DFT results

Within PET-OMat-S (machine-learned potential), Au2AgGa intermetallic in P4/mmm is found to have an average volume per atom of 17.9 Å³ per atom.
Within OFR2, ScYO4 (scandium yttrium oxide) in Cm is found to have an average volume per atom of 11.6 Å³ per atom.
Within WC, Ca4SeSF4 in Cmmm is found to have an average volume per atom of 16.6 Å³ per atom.
Ir2B3 in P63/mmc was studied in DFT (LDA), where its average volume per atom equals 9.8 Å³ per atom.
Within DFT-PBEsol, BaN2 in C2/c is found to have an average volume per atom of 17.8 Å³ per atom. As measured, BaN2 (C2/c) has a volume of 18.37 Å³/atom (295 K, diffraction).
Within r2SCAN+SOC, ordered Mg0.5Hg0.5Te in I-42d (under 2 GPa) is found to have an average volume per atom of 32.9 Å³ per atom.
Within rigid-ion Morse (force field), ordered Ba0.25Sr0.75O in Pm-3m is found to have an average volume per atom of 18.0 Å³ per atom.
Within rev-vdW-DF2, ZrZn2Ga intermetallic in Fm-3m is found to have an average volume per atom of 16.8 Å³ per atom.
Within MACE-MPA-0 (machine-learned potential), MgCu4Zn2Ga intermetallic in P4/mmm is found to have an average volume per atom of 13.6 Å³ per atom.
ordered ZnS0.5Se0.5 in R3m was studied in Stillinger-Weber (force field), where its average volume per atom equals 21.4 Å³ per atom.
Within SevenNet-0 (machine-learned potential), TiS in P63/mmc is found to have an average volume per atom of 14.9 Å³ per atom. Measurements on it find a volume of 15.18 Å³/atom (diffraction).
Cu2CdSnSe3Te in Cm was studied in optB88-vdW, where its average volume per atom equals 26.7 Å³ per atom.
SeO2 in P212121 was studied in DFT-PBEsol, where its average volume per atom equals 14.6 Å³ per atom. In the lab, SeO2 (P42/mbc) shows a volume of 14.75 Å³/atom (286 K, diffraction).
GaAl3AsSb3 in P3m1 (+1.2% uniaxial strain along [0001]) was studied in PET-OMAD-S (machine-learned potential), where its average volume per atom equals 27.7 Å³ per atom.
InAlS3 (indium aluminum sulfide) in R3m ((0001) biaxial strain, ε = +2.25%) was studied in vdW-DF2, where its average volume per atom equals 25.4 Å³ per atom.
ordered Ba1.5Sr1.5OS2 in Cm was studied in SevenNet-0 (machine-learned potential), where its average volume per atom equals 27.0 Å³ per atom.